Simulation summary

r2SCAN meta-GGA run on Heusler LuNi₂Sn, on the lattice of UNi2Sn finished: average nearest-neighbor distance ⟨dNN⟩ = 2.781 angstrom, mean bond length between the Lu site and its 8 nearest neighbours = 2.781 angstrom
DFT (PBEsol) run on VPt₃ (space group Pmmn, #59) finished: DOS near EF (about ±0.2 eV) = 0.890 states/eV per atom, G_Hill = 93.82 GPa, E_Hill = 253.4 GPa, ΔE relative to Pm-3m = -29.19 meV atom⁻¹, Voigt-Reuss-Hill Poisson ratio ν_VRH = 0.350, polycrystalline longitudinal sound velocity = 4.712 km/s
HSE06 hybrid DFT run on YbPt (space group Pm-3m, #221) (remark: doubtful) finished: computed VBM–CBM gap = 0.27 eV
r2SCAN+D3(BJ) run on C₄H₅N₃O₂ (space group P1, #1), at 4 GPa finished: unit-cell parameter a = 3.476 angstrom, b lattice parameter = 5.398 angstrom, theoretical density = 1.904 g/cc, average nearest-neighbor distance ⟨dNN⟩ = 1.168 angstrom, maximum distance from N to its first-shell neighbors = 1.449 angstrom, relative volume change = -14.71 % [experimental value: C4H5N3O2 (P1): a = 3.898, b = 5.723, c = 6.267 Å (single crystal, 104.8 K, single-crystal X-ray diffraction, on the paper's own axes)]
DFT (PBEsol) run on BiTiF₆ (space group R-3, #148), +1.5% uniaxial strain along [0001], other dimensions held finished: DOS near EF (about ±0.2 eV) = 0.856 states/eV per atom, spin polarization around the Fermi energy = 99.99 %, largest on-site spin moment = 0.858 μ_B, strain energy = -0.018 meV atom⁻¹, uniaxial tensile stress (negative in compression) = 0.592 GPa
DFT (PBEsol) run on PbAgTeF (space group P4/nmm, #129) finished: mean atomic volume = 21.7 Å³/atom
HSE12s run on SrPb₂Te₃ (space group P-3m1, #164) finished: computed lowest direct bandgap = 1.665 eV, median of the optical transition energies = 3.314 eV
DFT (PBEsol) run on CoPd₅ (space group P-62m, #189), spins parallel finished: DOS near EF (about ±0.4 eV) = 1.402 states/eV per atom, spin polarization around the Fermi energy = -52.19 %, largest on-site spin moment = 2.169 μ_B
rVV10 run on TaNbZr2Se6Te2 (space group P3m1) finished: mean atomic volume = 25.6 Å³/atom
r2SCAN+SOC run on TaIn₂ (space group P6₂22, #180), on the lattice of TaSn2 finished: DOS near EF (about ±0.2 eV) = 0.643 states/eV per atom
DFT (PBEsol) run on MgHf₂Ni₄Al (space group P312, #149) finished: formation energy per atom = -0.48 eV atom⁻¹
MACE-MPA-0 (machine-learned potential) run on RuPt₂AgIr₄ (space group R-3m, #166) finished: stiffness matrix element C11 = 294.3 GPa, stiffness matrix element C12 = 254.4 GPa, stiffness matrix element C13 = 159.3 GPa, stiffness matrix element C33 = 238.9 GPa, stiffness matrix element C44 = -44.37 GPa